Volume: calculated and measured

B2 VRu (Pm-3m)
- calculated, HSE06: 13.09 Å³/atom
- calculated, PBE: 13.56 Å³/atom
- calculated, r2SCAN: 13.37 Å³/atom
- experiment: 13.50 Å³/atom (diffraction)
- experiment: 13.37 Å³/atom (diffraction)

C4H8Cl3MoO2 (P-1)
- calculated, r²SCAN+rVV10: 11.73 Å³/atom
- experiment: 12.09 Å³/atom (100 K, diffraction)

C16H20NiO10 (P-1)
- calculated, r²SCAN+rVV10: 8.4 Å³/atom
- experiment: 8.92 Å³/atom (293 K, diffraction)

PtIn6Ge2O9 (Fm-3m)
- calculated, PBE: 14.85 Å³/atom
- calculated, SevenNet-l3i5 (machine-learned potential): 14.9 Å³/atom
- calculated, r2SCAN: 14.31 Å³/atom
- experiment: 14.14 Å³/atom (293 K, diffraction)

Cs2TlBr5 (Pnma)
- calculated, r²SCAN+rVV10: 37.37 Å³/atom
- experiment: 37.94 Å³/atom (diffraction)

C6H14F4HfN2O2 (C2/c)
- calculated, r²SCAN+rVV10: 9.1 Å³/atom
- experiment: 9.73 Å³/atom (100 K, diffraction)

BaFe4O7 (P63/m)
- calculated, r²SCAN+U: 13.31 Å³/atom
- calculated, r2SCAN: 13.12 Å³/atom
- experiment: 13.27 Å³/atom (diffraction)

SmCrO4 (I41/amd)
- calculated, PBEsol: 13.88 Å³/atom
- calculated, r2SCAN: 13.85 Å³/atom
- calculated, PBE: 14.2 Å³/atom
- experiment: 13.92 Å³/atom (diffraction)
- experiment: 13.88 Å³/atom (diffraction)